| Compound | Symmetry | System | measured | Functional | Remark | Result |
|---|---|---|---|---|---|---|
| tetragonal Al8Ge | #139 | point defect Ga_Al (next to 11 Al and 1 Ge), substituted fraction x = 1/24 | - | r²SCAN | - | lattice constant c 3.948 angstrom; average bond length at the dopant site (12 nearest neighbors) 2.839 angstrom; relative variation of the volume per atom 0.430 % |
| tetragonal barium tungstate | - | point defect Pb_W, x_Pb = 12.5% | - | GGA-PBEsol | - | lattice constant c 12.50 angstrom; average bond length at the dopant site (4 nearest neighbors) 2.084 angstrom; relative variation of the volume per atom 0.074 % |
| trigonal palladium silicide | #157 | point defect Ca_Pd (4-fold site), substituted fraction x = 1/18 | - | r²SCAN | - | lattice constant c 3.491 angstrom; average bond length at the dopant site (4 nearest neighbors) 2.840 angstrom; relative variation of the volume per atom 4.960 % |
| tetragonal copper(II) oxide | #131 | point defect Pb_Cu, substituted fraction x = 1/16 | - | r²SCAN | - | lattice constant c 5.159 angstrom; average bond length at the dopant site (4 nearest neighbors) 2.411 angstrom; relative variation of the volume per atom 4.591 % |
| rhombohedral Sb4Te3 | #166 | point defect Ca_Sb (6-fold site), substituted fraction x = 1/16 | - | r²SCAN | doubtful | lattice constant c 43.37 angstrom |
| trigonal YCu3P2 | #164 | point defect Zn_Cu (7-fold site), x_Zn = 16.7% | - | GGA-PBEsol | doubtful | lattice constant c 6.575 angstrom |
| gamma-InSe | R3m | Re substituting for In (site 2 of 2), 1 in 14 | - | r2SCAN+rVV10 | doubtful | lattice constant c 25.20 angstrom |
| tetragonal Sr7Bi3O2 | #139 | point defect Pb_Sr (site 3 of 3), substituted fraction x = 1/14 | - | r²SCAN | doubtful | lattice constant c 28.23 angstrom; relative variation of the volume per atom 0.057 % |
| rhombohedral Ag2PbSnCl6 | #146 | point defect F_Cl (site 1 of 2), substituted fraction x = 1/24 | - | GGA-PBEsol | - | lattice constant c 18.19 angstrom; average bond length at the dopant site (4 nearest neighbors) 2.686 angstrom; relative variation of the volume per atom -1.371 % |
| tetragonal NBT | #99 | - | - | r²SCAN | doubtful | lattice constant c 4.400 angstrom |
| GaS | R-3m | Li substituting for S, 1 in 14 | - | r2SCAN+D3(BJ) | doubtful | lattice constant c 23.18 angstrom; average bond length at the dopant site (3 nearest neighbors) 2.619 angstrom |
| trigonal TiMoSe2Te2 | #156 | point defect As_Se (next to 3 Ti), substituted fraction x = 1/8 | - | r2SCAN+rVV10 | doubtful: two programs disagree under rev-vdW-DF2 | lattice constant c 13.40 angstrom |
| Ta2W2MoN5 | P-6m2 | Hf substituting for Ta, 1 in 8 | - | r²SCAN | doubtful: the cells may differ in a second way, such as a distortion that only some of them made, so their differences needn't come from the stated change | lattice constant c 14.48 angstrom; relative variation of the volume per atom 0.826 % |
| GeSb4Se4 | P-3m1 | Pb substituting for Ge, 1 in 4 | - | r2SCAN+rVV10 | doubtful | lattice constant c 16.91 angstrom |
| orthorhombic germanium difluoride | #19 | point defect Sn_Ge, x_Sn = 25% | - | r2SCAN+rVV10 | doubtful | lattice constant c 7.972 angstrom; average bond length at the dopant site (2 nearest neighbors) 2.146 angstrom; relative variation of the volume per atom 3.356 % |
| rhombohedral silver fulminate (AgNCO) | - | point defect Ge_C, substituted fraction x = 1/6 | - | r²SCAN | - | lattice constant c 5.623 angstrom; average distance from the dopant atom to the nearest neighboring atom 1.773 angstrom; relative variation of the volume per atom -0.572 % |
| orthorhombic YCu2Al2 | #69 | - | - | GGA-PBEsol | doubtful | lattice constant c 9.805 angstrom |
| rhombohedral Nb4W3 | #166 | point defect Ta_Nb (next to 5 Nb and 3 W), substituted fraction x = 1/16 | - | r²SCAN | doubtful | lattice constant c 19.65 angstrom |
| orthorhombic PdSn5 | #69 | - | - | r²SCAN | - | lattice constant c 13.77 angstrom |
| tetragonal Pd9GaSn2 | #123 | point defect Zn_Pd (site 4 of 4), x_Zn = 11.1% | - | r²SCAN | - | lattice constant c 11.95 angstrom; average bond length at the dopant site (12 nearest neighbors) 2.798 angstrom; relative variation of the volume per atom -0.277 % |
| rhombohedral Te4O9 | #148 | point defect Sn_Te (4-fold site), substituted fraction x = 1/8 | - | r2SCAN+rVV10 | doubtful: two programs disagree under rev-vdW-DF2 | lattice constant c 14.46 angstrom |
| tetragonal Ti5Se4 | #87 | point defect Na_Ti (7-fold site), x_Na = 20% | - | r²SCAN | - | lattice constant c 3.627 angstrom; average bond length at the dopant site (7 nearest neighbors) 2.918 angstrom |
| tetragonal lead tetroxide | #135 | point defect Ag_Pb (3-fold site), substituted fraction x = 1/12 | - | HSE | - | lattice constant c 6.758 angstrom; average bond length at the dopant site (3 nearest neighbors) 2.111 angstrom; relative variation of the volume per atom -1.721 % |
| tetragonal RbMnP | #129 | - | c = 7.955 Å (powder, 12.5 K, neutron diffraction) | GGA-PBEsol | - | lattice constant c 11.21 angstrom |
| hexagonal LuAl3C3 | #194 | point defect Zn_Al (4-fold site), x_Zn = 16.7% | - | r²SCAN | doubtful | lattice constant c 17.04 angstrom |
| NdPtIn | P-62m | - | - | GGA-PBEsol | doubtful | lattice constant c 4.043 angstrom |
| paramelaconite (Cu4O3) | - | point defect Cd_Cu (4-fold site), substituted fraction x = 1/16 | - | r²SCAN | - | lattice constant c 9.841 angstrom; average bond length at the dopant site (4 nearest neighbors) 2.200 angstrom; relative variation of the volume per atom 3.531 % |
| trigonal Ge2As2Te5 | #164 | point defect Pb_Te (next to 3 As), x_Pb = 20% | - | r2SCAN+rVV10 | doubtful: two programs disagree under rev-vdW-DF2 | lattice constant c 16.69 angstrom |
| HgZnC4N4Se4 | I-4 | Si substituting for C, 1 in 8 | - | r²SCAN | - | lattice constant c 4.929 angstrom; average distance from the dopant atom to the nearest neighboring atom 1.570 angstrom; relative variation of the volume per atom 3.550 % |
| Nb5Te4 | I4/m | Sc substituting for Nb (7-fold site), 1 in 15 | - | r²SCAN | - | lattice constant c 4.095 angstrom; relative variation of the volume per atom 8.468 % |
| PbSi3C2Ge2 | Fmm2 | - | - | r²SCAN | - | lattice constant c 10.78 angstrom; density 5.579 g/cm³; ⟨d_NN⟩ 2.102 angstrom; average distance between Pb and its 4 nearest neighbours 2.694 angstrom |
| tetragonal NiAlS2 | #122 | point defect Pt_Ni, x_Pt = 25% | - | r²SCAN | - | lattice constant c 10.45 angstrom; average bond length at the dopant site (4 nearest neighbors) 2.475 angstrom; relative variation of the volume per atom 3.681 % |